DFT results

We ran DFT-r2SCAN on O6Sn2Zr (#162) (in the unit cell of ZrGe2O6) and found that its calculated smallest direct gap is 5.673 eV. We ran DFT-HSE06 on Br2FrK2ORb (#107) and found that its calculated smallest direct gap is 2.157 eV and its hole mass (harmonic mean over directions) is 1.835 m_e. We ran DFT-PBEsol on 3R β-CCuNS ([11-20] axis strained uniaxially by +1%) and found that its calculated smallest direct gap is 2.354 eV. Measurements on CCuNS (rhombohedral beta-CCuNS, R3m) find a smallest direct gap of 3.84 eV (film, UV-vis absorption). When Y2In2AlN5 (R-3m) is calculated with DD-PBE0, the calculated smallest direct gap is 2.512 eV. We ran HSE12s on LuNaTe2 (#166) and found that its calculated smallest direct gap is 3.273 eV. We ran r²SCAN50 on LuMg2NbO6 (#146) and found that its calculated smallest direct gap is 8.951 eV. We ran DFT-r2SCAN on Mg3BN3 (P4/mmm) (-2% biaxial strain in the (001) plane) and found that its calculated smallest direct gap is 1.028 eV. When AgCs4I3 (#65) is calculated with HISS+SOC, the calculated smallest direct gap is 2.573 eV. When 3R-MoSSe (at 2 GPa) is calculated with HSE06+D3(BJ), the calculated smallest direct gap is 2.273 eV. When BeCdSe2 (I-42d) is calculated with DD-RSH-CAM, the calculated smallest direct gap is 3.211 eV. When AlHPRb (#186) is calculated with DD-RSH-CAM, the calculated smallest direct gap is 3.933 eV. When CsInO4RbSc (#10) is calculated with mTASK, the calculated smallest direct gap is 4.665 eV.